Simulation summary

DFT (r2SCAN) gives TmTaC<sub>2</sub> (#166) (remark: 4f moments left out) a magnetic moment per atom of 0.00 Bohr magnetons per atom.

DFT (r2SCAN) predicts that ThCu<sub>3</sub> (#63) has a compression modulus of 113 GPa.

DFT (r2SCAN) gives Nd2Hf2O7 (Fd-3m) a formation energy of -3.83 eV atom⁻¹.

DFT (r2SCAN) gives the (310) surface of Sc2FeIr5B2 (P4/mbm) a surface energy σ of 2.64 J/m².

r²SCAN+rVV10 predicts that In17 Re1 Se27 (P1, no. 1) has a formation energy of -0.62 eV atom⁻¹.

DFT (r2SCAN) gives IrS2 (P-3m1) a calculated band gap of 0.00 eV. In the lab, IrS2 (orthorhombic, Pnma) shows an optical gap of 0.9 eV (polycrystal, p-type).

DFT (r2SCAN) gives α′-FeCo a D<sub>calc</sub> of 8.34 g/cm3, a formation energy ΔE<sub>cp</sub> relative to the most competing phases of -21 meV/atom, a cohesion energy of 4.91 eV atom⁻¹ and an electronic DOS g(E<sub>F</sub>) of 0.32 per eV per atom. In the lab, it shows a density of 8.23 g/cm³ (wairauite, calculated from X-ray cell).

DFT (r2SCAN) predicts that Ga<sub>2</sub>SnTe (#122) (temperature: 300, doping: 20) has a calculated E<sub>g</sub> with SOC (negative values indicate band overlap) of 0.17 eV.

DFT (r2SCAN) predicts that Sc<sub>2</sub>GeN (#194) has a modulus of elasticity in shear of 88 GPa and a Young modulus of 216 GPa.

r²SCAN+rVV10 gives defect chalcopyrite cadmium aluminum selenide (#82) a calculated band gap of 2.68 eV. Measurements on it find a band gap of 3.08 eV (13 K, optical energy gap).

the study of adsorption in HSE06+D4 (starting from r²SCAN's structures) predicts that the (112) surface of ErRhP (I41md) has a ΔE_H* (HSE06+D4) of -0.79 eV, an E<sub>ads</sub> of CO (HSE06+D4) of -1.97 eV and a HSE06+D4 adsorption energy difference ΔE_H* − ΔE_CO* of 1.17 eV.

DFT (r2SCAN) gives the (110) La<sub>3</sub>ZnO surface (#74) (remark: on (110), with the saddle 2.22 eV below the gas) a dissociative adsorption barrier of gas-phase N<sub>2</sub> (r2SCAN) of 0.00 eV.

DFT (r2SCAN) gives HfGa<sub>2</sub> (#141) a formation energy of -0.51 eV atom⁻¹.

r²SCAN+D4 gives Ho<sub>3</sub>AlC<sub>3</sub> (#156) a compression modulus of 53 GPa.

DFT (r2SCAN) gives CuIn<sub>2</sub>AsTe<sub>2</sub> (#119) a D<sub>calc</sub> of 5.81 g/cm3, a formation energy ΔE<sub>cp</sub> relative to the most competing phases of 2 meV/atom and a cohesion energy of 3.05 eV atom⁻¹.

DFT (r2SCAN) predicts that CaTi<sub>2</sub>O<sub>5</sub> (#55) has a D<sub>calc</sub> of 3.80 g/cm3, a formation energy ΔE<sub>cp</sub> relative to the most competing phases of -7 meV/atom and a cohesion energy of 6.62 eV atom⁻¹.